1. Sr2CoAuO in P4/mmm: PBEsol+DMFT calculated band-gap energy 0.00 eV
2. Ta2CrFe in P4/mmm: PBEsol isotropic aggregate VP 5.082 km s⁻¹, transverse sound velocity vt of the polycrystalline aggregate 2.498 km s⁻¹, Debye temperature from elastic constants 346.3 K
3. Ag7Sn in Fm-3m, biaxial ε∥ = +0.5%, (111) plane: HSE06 calculated band-gap energy 0.00 eV
4. MnWF6 in R-3: PBEsol D(E) averaged from about 0.2 eV below to about 0.2 eV above EF 0.837 states/eV per atom, spin polarization near the Fermi level -100 %, polycrystalline shear modulus in the Voigt-Reuss-Hill approximation 10.79 GPa, Hill Young's modulus EH 22.10 GPa, second-order elastic constant C11 20.81 GPa, second-order elastic constant C12 -10.01 GPa
5. In4NAs3 in Amm2: r2SCAN D(E) averaged from about 0.2 eV below to about 0.2 eV above EF 0.124 states/eV per atom
6. Cs2Pb2O3 in I2_13: PBEsol V/N 26.4 Å³/atom
7. InGaAlN3 in P6_3mc: r²SCANh calculated band-gap energy 2.01 eV
8. Y2AgAuTe in Amm2: MACE-MPA-0 (machine-learned potential) V/N 27.0 Å³/atom
9. SnSb2S2Te2 in R3m, +1.6% uniaxial strain along [1-100]: r²SCAN+rVV10 V/N 28.5 Å³/atom
10. Sc2SnS4 in C2/m: PET-OMat-S (machine-learned potential) polycrystalline shear modulus in the Voigt-Reuss-Hill approximation 27.23 GPa, Hill Young's modulus EH 69.67 GPa, max. Γ phonon freq. (computed cell) 317.5 cm-1, ν_VRH 0.279, isotropic aggregate VP 5.143 km s⁻¹, transverse sound velocity vt of the polycrystalline aggregate 2.846 km s⁻¹
11. VMnGa in I4mm: PBEsol D(E) averaged from about 0.2 eV below to about 0.2 eV above EF 1.047 states/eV per atom, average Fermi velocity 2.094 10⁵ m/s
12. SnZnTe2 in R3m: r²SCAN+rVV10 V/N 32.8 Å³/atom
13. MoNi2 in P6/mmm: PBEsol E_f -0.09 eV atom⁻¹
14. K2PtTe2 in Cmc21: PBEsol lowest optical phonon frequency at Γ (imaginary shown as negative) 12.24 cm-1, average electronic part of the relative permittivity 7.076, n∞ (orientational average) 2.660
15. SiSTe in P2_1/c: rVV10 V/N 29.3 Å³/atom
16. MgHfSiO5 in Cc, at 4 gigapascals: r2SCAN lowest optical phonon frequency at Γ (imaginary shown as negative) 77.04 cm-1, average electronic part of the relative permittivity 3.204, n∞ (orientational average) 1.790
17. Sc3MoRu2 in P4/mmm: LDA V/N 16.1 Å³/atom
18. InGa2AlSb4 in Amm2: HSE06 ρ_calc 5.225 g/cc, mean NN distance 2.683 Å, a-axis lattice constant 4.419 Å, lattice parameter b 8.834 Å, c-axis lattice parameter 12.51 Å, mean interatomic distance between indium and its 4 nearest neighbouring atoms 2.782 Å
19. CuAgIn2S2Se2 in P1: PBEsol E_f -0.43 eV atom⁻¹
20. HgZnSe2 in P-4m2, at 1.5 gigapascals: r2SCAN a-axis lattice constant 4.124 Å, c-axis lattice parameter 5.960 Å, ρ_calc 6.945 g/cc, mean NN distance 2.499 Å, d_min(Se–first shell) 2.451 Å, distance from selenium to the furthest atom in its first coordination sphere 2.644 Å
21. YPt2Zn3 in Imm2: r2SCAN ρ_calc 11.19 g/cc, mean NN distance 2.664 Å, a-axis lattice constant 5.060 Å, lattice parameter b 5.513 Å, c-axis lattice parameter 7.184 Å, avg. 1NN shell distance (Zn site) 2.870 Å
22. Ti2Se in P63/mmc: WC D(E) averaged from about 0.2 eV below to about 0.2 eV above EF 0.671 states/eV per atom
23. MgW4AlC2 in P-6m2: r2SCAN ρ_calc 12.34 g/cc, mean NN distance 2.305 Å, a-axis lattice constant 2.996 Å, c-axis lattice parameter 14.04 Å, average distance from the W site to its 3 nearest neighbors 2.119 Å
24. Ge3Si7 in Imm2, +0.5% uniaxial strain along [010]: PBEsol strain energy per atom 0.241 meV atom⁻¹, applied uniaxial stress (σ > 0 for tension) 0.742 GPa
25. BePbSn2Te4 in P2/m: PET-OMAD-S (machine-learned potential) V/N 28.3 Å³/atom
26. aluminium nitride in Fm-3m, biaxial ε∥ = -3%, (110) plane: LDA V/N 7.7 Å³/atom; vs experiment: unstrained AlN (P63mc): volume 10.43 Å³/atom (diffraction)
27. Se5S3 in P1, at 8 gigapascals: rVV10 lowest optical phonon frequency at Γ (imaginary shown as negative) 38.60 cm-1
28. Ti3MoC4 in R-3m: HSE06 incompressibility 303 GPa
29. TiHf2CN2 in I4mm: PET-OMAD-S (machine-learned potential) E_f -1.64 eV atom⁻¹
30. Al5As2P3 in R3m: SG4 directionally averaged hole effective mass (harmonic mean) 0.343 m0
31. YTi3 in P63/mmc: HSE06 calculated band-gap energy 0.00 eV
32. Mg2Ir3Sb in P-3m1: PBEsol incompressibility 182 GPa